Calculated properties

rhombohedral Pt4Ge3As2Te3 (space group R3)
functional: r2SCAN+rVV10
volume: 19.9 Å³ per atom

Mg4PdPtAg2 (space group P4/mmm), spin-orbit: if heavy
functional: the bands' velocities (r2SCAN, with PBEsol's spin-orbit correction)
r2SCAN plasma frequency: 7.21 eV

cubic PbIn8O8 (space group Fm-3m), (110) facet
functional: r2SCAN
surface energy: 0.38 J m⁻²

monoclinic AlWO4 (space group C2/m)
functional: r2SCAN
calculated Kane parameter Ep for the transition across the lowest direct bandgap: 0.00 eV

tetragonal MgAl2Se4 (space group I-42m), bands: hse06, direction: fastest, kelvin: 300, field: 100, length: 50
functional: ensemble Monte Carlo (on r2SCAN's valleys corrected by HSE06)
peak drift velocity vp of electrons: 1.52 10⁷ cm/s
applied field needed to bring electrons to 90% of their highest drift velocity: 53 kV/cm
drop in electron drift velocity from its peak to its value at twice the peak field: 16 %
drift velocity of electrons in an electric field of 100 kV/cm: 1.48 10⁷ cm/s
ensemble-averaged electron energy at a field strength of 100 kV/cm: 0.222 eV
average electron velocity over the first 50 nm at 100 kV/cm: 1.71 10⁷ cm/s

cubic RbFeN2 (space group Fd-3m)
functional: r2SCAN
E_f: 0.00 eV per atom

hexagonal RbNb6S8 (space group P-6)
functional: linear response in r2SCAN
electron-phonon coupling parameter λel-ph: 0.45

orthorhombic NaSiAsS (space group Amm2), (102) facet
functional: r2SCAN+rVV10
surface energy: 0.17 J m⁻²

monoclinic Ga3AsS3 (space group Cm), (310) facet
functional: r2SCAN+rVV10
surface energy: 0.68 J m⁻²

cubic KNaTlBi (space group F-43m)
functional: HSE06
calculated minimum direct band gap: 0.86 eV

cubic PbSiO3 (space group Pm-3m)
functional: r2SCANh, of the electrons alone, at long wavelengths
birefringence: 0.000
optical refractive index: 2.286
expt.: PbSiO3 (alamosite, P2/c): size of the birefringence 0.021 (single crystal, at 589 nm); PbSiO3 (monoclinic): refractive index 1.961 (at 589 nm, single value)

orthorhombic CuInSeS (space group I2_12_12_1)
functional: r2SCAN
calculated band gap Eg: 0.20 eV
expt.: CuInSeS (alloy, I-42d): band gap 1.2 eV

rhombohedral PbSn3O8 (space group R-3)
functional: r2SCAN+rVV10
E_f: -1.65 eV per atom

orthorhombic Cu6Be2Si3 (space group Ibam)
functional: r2SCAN
density: 6.31 g/cm^3
decomposition energy (negative if stable): 205 meV per atom
E_coh: 3.97 eV per atom
total density of states (TDOS) at EF: 0.23 per eV per atom

Co2TaGa (space group Fm-3m)
functional: r2SCAN
incompressibility: 219 GPa

orthorhombic Ti3BeB5 (space group Pmma)
functional: r2SCAN
E_f: -0.95 eV per atom

Te8S (space group C2), temperature: 600, bands: hse06, carriers: holes, doping: 19
functional: strained cells' levels (r2SCAN, without spin-orbit coupling)
hole deformation potential: 2.5 eV

FeCoB2 (space group Pmc21)
functional: r2SCAN
G: 155.3 GPa
Young's modulus E: 393 GPa

monoclinic CsGeH3 (space group P2_1/m)
functional: r2SCAN+rVV10
G: 6 GPa
Young's modulus E: 15 GPa

Lu2MoO6 (space group P2/c)
functional: r2SCAN+U
net magnetization: 0.00 μB per atom

monoclinic LiMg2InSb4 (space group Pc), temperature: 600, bands: hse06, carriers: holes, doping: 19
functional: strained cells' levels (r2SCAN, without spin-orbit coupling)
hole deformation potential: 1.1 eV

trigonal NF3 (space group P-3)
functional: BSE on r2SCAN
linear dichroism in F K-edge XAS: 2.97 Mb
E_CBM − E_peak for the first F K-edge XANES peak (BSE): 8.6 eV

monoclinic Rb2CdZn2GeTe6 (space group C2/c), (001) facet
functional: r2SCAN
surface energy: 0.16 J m⁻²

barite (BaSO4)
functional: r2SCAN+rVV10
density: 4.55 g/cm^3
decomposition energy (negative if stable): -160 meV per atom
E_coh: 5.27 eV per atom
expt.: density 4.5 g/cm³ (orthorhombic, 298 K), cohesive energy 2929 kJ/mol, or 5.06 eV per atom (298 K, standard enthalpy of atomisation)